First-principles data

Task: estimate the r2SCAN result for O1 Zr3 (space group R3̄c) (under uniaxial strain of +0.75% in the [112̄0] direction).
Answer: average volume per atom 18 Å³/atom
Experiment gives unstrained O1 Zr3 (R-3c) a volume of 17.83 Å³/atom (diffraction).